- Ge5Se7 (space group C2/m, No. 12): WC (remark: doubtful) near-Fermi-level density of states (DOS, window half-width ≈ 0.4 eV) 0.295 states/eV per atom
- B2Ge2H12N2 (space group P21/c, No. 14): DFT-HSE06 (remark: doubtful) hole conductivity effective mass (directional harmonic mean) 1.995 mₑ
- GeHgLi2S2Se2 (space group Fmm2, No. 42): DFT (LDA) average electron effective mass 0.16 mₑ
- ordered InAs0.5Sb0.5 (space group P-4m2, No. 115): PET-OMat-S (machine-learned potential) volume 33.0 Å^3/atom
- Au2CuAlTe4 (gold copper aluminum telluride) (space group Aem2, No. 39), P = 1.5 GPa: DFT-PBEsol volume 27.4 Å^3/atom
- C3Si3Sn2 (space group Amm2, No. 38): DFT-PBEsol formation energy 0.71 eV per atom
- YAuO2 (space group P63/mmc), +3% uniaxial strain along [11-20], other dimensions held: AM05 hole conductivity effective mass (directional harmonic mean) 0.818 mₑ
- Cs2PdCdBr6 (space group I4/mmm): DFT-HSE06 energy at which optical absorption first reaches 10 per micrometre 2.646 eV, n(589 nm) 2.150, k at 589 nm 0.000, n(193 nm) 2.006, k at 193 nm 0.206
- C31H27NO (space group P1, No. 1), (100)-plane biaxial strain: +1.2%: rVV10 volume 9.2 Å^3/atom [measured: unstrained C31H27NO (P1): volume 9.54 Å³/atom (293 K, diffraction)]
- intermetallic Ti3Au (space group P4/mmm, No. 123): DFT-r2SCAN crystallographic density Dx 8.305 g/cc, average nearest-neighbor distance 2.856 Å, lattice parameter a 2.959 Å, c 7.778 Å, average nearest-neighbor distance at the 12-coordinate Ti site 2.890 Å
- Cd3SeSnTe3 (space group Amm2, No. 38), +1.5% shear, axes [100] and [010]: r²SCAN-L calculated minimum direct band gap 0.935 eV
- LuTaO4 (space group I41/amd): DFT-PBEsol (remark: without LO-TO splitting) ω_max(Γ) 928 1/cm
- V3Fe2 (space group P4/mmm): EV93 magnetic moment 0.23 μB per atom
- HgSb2 (mercury antimonide) (space group P-3m1, No. 164): DFT-r2SCAN crystallographic density Dx 8.229 g/cc, average nearest-neighbor distance 3.029 Å, lattice parameter a 4.261 Å, c 5.700 Å, average nearest-neighbor distance at the 6-coordinate Hg site 3.195 Å
- intermetallic Ti4TaAl5 (space group P4/mmm, No. 123), (001)-plane biaxial strain: -1.6%: EAM (force field) (remark: doubtful: it relaxed to a cell whose proportions differ from the given one's by over 8%) energy relative to the unstrained structure 3.661 meV atom⁻¹, average in-plane normal stress (+ tensile, − compressive) -2.186 GPa
- NiAlSn (space group F-43m): MACE-MPA-0 (machine-learned potential) speed of sound (longitudinal, polycrystalline) 5.022 km/s, S-wave velocity of the polycrystalline material 2.742 km/s, θD from elastic constants 350.5 K
- RbLiCoSe2 (rubidium lithium cobalt selenide) (space group I-4m2, No. 119), keeping the RbLiCdSe2 lattice: PBEsol+DMFT largest persistent d-electron local moment in the paramagnet 2.234 μB, maximum instantaneous local moment of a d shell 2.335 μB
- C3Pb5Si4 (space group Pm, No. 6): DFT-PBEsol near-Fermi-level density of states (DOS, window half-width ≈ 0.4 eV) 0.277 states/eV per atom
- Rh2CoGe (rhodium cobalt germanide) (space group I4/mmm, No. 139), keeping the Rh2CoPb lattice: DFT-r2SCAN (remark: doubtful: it relaxed to a cell whose proportions differ from the given one's by over 8%) calculated band gap Eg 0.00 eV
- ClHgI3In2Pb (space group P1, No. 1), ordered Cm structure with 42% unlike-atom pairs: DFT-r2SCAN lattice parameter a 4.571 Å, b lattice parameter 7.080 Å, c 10.14 Å, crystallographic density Dx 6.016 g/cc, average nearest-neighbor distance 3.170 Å
- SrHfP2O8 (space group P-3m1): DFT-PBEsol hole conductivity effective mass (directional harmonic mean) 2.123 mₑ
- Ni5Si (space group Cmmm), spins alternating (100) planes: DFT-r2SCAN near-Fermi-level density of states (DOS, window half-width ≈ 0.4 eV) 1.024 states/eV per atom, maximum local spin moment 0.222 μB, energy with respect to the ferromagnetically initialized state 14.83 meV per Ni atom
- Ba3Ca3CdAu4 (space group Cm): DFT-PBEsol formation energy -0.57 eV per atom
- Ba2LuBiO6 (barium lutetium bismuth oxide) (space group C2/m, No. 12): SCAN (remark: doubtful) hole conductivity effective mass (directional harmonic mean) 1.017 mₑ
- As3Ga4N (space group Pm-3m, No. 221): LAK (remark: doubtful) near-Fermi-level density of states (DOS, window half-width ≈ 0.2 eV) 0.434 states/eV per atom
- Pb2ScO3F (space group P4/nmm): DFT-HSE06 crystallographic density Dx 7.973 g/cc, average nearest-neighbor distance 2.180 Å, lattice parameter a 4.093 Å
- intermetallic WCuAl (space group Imma, No. 74): DFT-PBEsol lowest zone-center optical phonon frequency (negative if imaginary) 109.9 1/cm
- CaZnSb2 (calcium zinc antimonide) (space group I4/mmm, No. 139): DFT-PBEsol calculated band gap Eg 0.00 eV
- InAl4P4As (space group I-4): DFT (LDA) volume 21.3 Å^3/atom
- intermetallic Ru7Pt (space group P-6m2, No. 187): GFN1-xTB (tight binding) lowest zone-center optical phonon frequency (negative if imaginary) 18.96 1/cm
- HgS3Se2Zn4 (space group I-4m2, No. 119): MGGAC hole conductivity effective mass (directional harmonic mean) 0.475 mₑ
- BrCN (space group I4mm, No. 107), P = 4 GPa: HSE06+D3 (remark: without LO-TO splitting) ω_max(Γ) 2341 1/cm [measured: BrCN (Pmmn) at ambient pressure: highest zone-centre phonon 2190 cm⁻¹ (polycrystal, 78 K, Raman)]